Computed values

At the SevenNet-l3i5 (machine-learned potential) level, Si3C5 (P-43m) shows a cell volume per atom of 9.4 Å^3/atom.
At the MACE-MPA-0 (machine-learned potential) level, CuPt-ordered In2PAs (R3m) shows a cell volume per atom of 28.1 Å^3/atom.
According to PBEsol, PdPb2 (No. 140) (at a pressure of 1.5 GPa) has a cell volume per atom of 22.5 Å^3/atom. Experimentally, PdPb2 (I4/mcm) at ambient pressure has a volume of 22.95 Å³/atom (diffraction).
According to r2SCAN, LiRhGa2 (No. 225) has a cell volume per atom of 13.6 Å^3/atom. When it is measured, the volume is 13.55 Å³/atom (diffraction).
At the PBEsol level, HgZnSTe (P3m1) (at 1.5 GPa) shows a cell volume per atom of 25.7 Å^3/atom.
At the MACE-MPA-0 (machine-learned potential) level, Na3V6N11 (No. 100) (at a pressure of 4 GPa) shows a cell volume per atom of 13.2 Å^3/atom.
According to MACE-MPA-0 (machine-learned potential), In2Hf2O7 (C2/m) has a cell volume per atom of 15.6 Å^3/atom.
According to PBEsol, YPb2NbO6 (Amm2) has a cell volume per atom of 15.4 Å^3/atom.
According to MACE-MPA-0 (machine-learned potential), anti-ThCr2Si2-type Gd2BiO2 has a cell volume per atom of 21.2 Å^3/atom.
At the r2SCAN level, Hf2Sn2S7Te (No. 8) (at a pressure of 2 GPa) shows a cell volume per atom of 23.7 Å^3/atom.
At the PBE level, Li2O (dilithium oxide) (No. 224) shows a cell volume per atom of 12.5 Å^3/atom. In experiments on Li2O (Fm-3m), the volume is 8.18 Å³/atom (diffraction).
At the PBEsol level, CdB2HfO6 (R-3) shows a cell volume per atom of 10.8 Å^3/atom.
At the PBEsol level, ScIn2Al3N6 (No. 156) shows a cell volume per atom of 12.7 Å^3/atom.
At the rigid-ion Morse (force field) level, Ruddlesden-Popper distrontium titanate (No. 139) (-2% (110) biaxial strain) shows a cell volume per atom of 13.5 Å^3/atom. In the lab, unstrained Sr2TiO4 (I4/mmm) shows a volume of 13.58 Å³/atom (diffraction).
According to PET-OMat-S (machine-learned potential), PdRu3 (No. 221) has a cell volume per atom of 14.1 Å^3/atom.
According to SCAN, B1 strontium monoxide (at a pressure of 5 GPa) has a cell volume per atom of 16.4 Å^3/atom. Experimentally, SrO (Fm-3m) at ambient pressure has a volume of 17.01 Å³/atom (diffraction).
According to PBE, NbAs (I41md) (-1.2% biaxial strain in the (001) plane) has a cell volume per atom of 17.5 Å^3/atom. As measured, unstrained NbAs (I41md) has a volume of 17.39 Å³/atom (diffraction).
According to PET-OMat-S (machine-learned potential), YSc2Al2N5 (No. 166) has a cell volume per atom of 10.9 Å^3/atom.
At the MACE-MPA-0 (machine-learned potential) level, sphalerite-type cadmium(II) selenide (+0.5% uniaxial deformation along [110]) shows a cell volume per atom of 30.3 Å^3/atom. As measured, unstrained CdSe (P63mc) has a volume of 28.05 Å³/atom (diffraction).
According to LDA, ScCu2AlO4 (No. 164) has a cell volume per atom of 10.9 Å^3/atom.
According to rev-vdW-DF2, ZrSnSe4 (No. 10) has a cell volume per atom of 25.9 Å^3/atom.
At the r2SCAN level, ThSbTe (No. 129) (+1% (001) biaxial strain) shows a cell volume per atom of 30.6 Å^3/atom.
According to MACE-MPA-0 (machine-learned potential), ScLuO3 (No. 161) has a cell volume per atom of 12.7 Å^3/atom.
At the PBE+D3(BJ) level, HgBr (mercury monobromide) (No. 141) (remark: doubtful) shows a cell volume per atom of 30.2 Å^3/atom. When HgBr (I4/mmm) is measured, the volume is 30.00 Å³/atom (diffraction).
According to PBEsol, MgTiO3 (magnesium titanium trioxide) (No. 167) (at a pressure of 3 GPa) has a cell volume per atom of 10.0 Å^3/atom. Experimentally, MgTiO3 (R-3) at ambient pressure has a volume of 10.26 Å³/atom (diffraction).
According to LDA, ordered BeSe0.75S0.25 (No. 215) (-1% (111) biaxial strain) has a cell volume per atom of 15.4 Å^3/atom.
At the PBEsol level, α-trizinc diphosphide (No. 137) (+1.5% (100) biaxial strain) shows a cell volume per atom of 18.3 Å^3/atom. Experiment gives unstrained Zn3P2 (P42/nmc) a volume of 18.59 Å³/atom (diffraction).
At the PET-OMat-S+D3(BJ) (machine-learned potential) level, MgZn5O6 (No. 156) shows a cell volume per atom of 12.1 Å^3/atom.
At the rigid-ion Morse (force field) level, Sr2TiZrO6 (No. 123) shows a cell volume per atom of 13.2 Å^3/atom.
According to PET-OMat-S (machine-learned potential), W2CoGa (No. 225) has a cell volume per atom of 14.3 Å^3/atom.
According to PET-OMat-S (machine-learned potential), elpasolite Rb2KVF6 (-2.4% uniaxial deformation along [111]) has a cell volume per atom of 18.5 Å^3/atom. As measured, unstrained Rb2KVF6 (Fm-3m) has a volume of 17.36 Å³/atom (diffraction).
At the LDA level, A15 V3Pb (No. 223) (+0.8% uniaxial deformation along [111]) shows a cell volume per atom of 14.8 Å^3/atom. As measured, unstrained V3Pb (Pm-3n) has a volume of 15.04 Å³/atom (diffraction).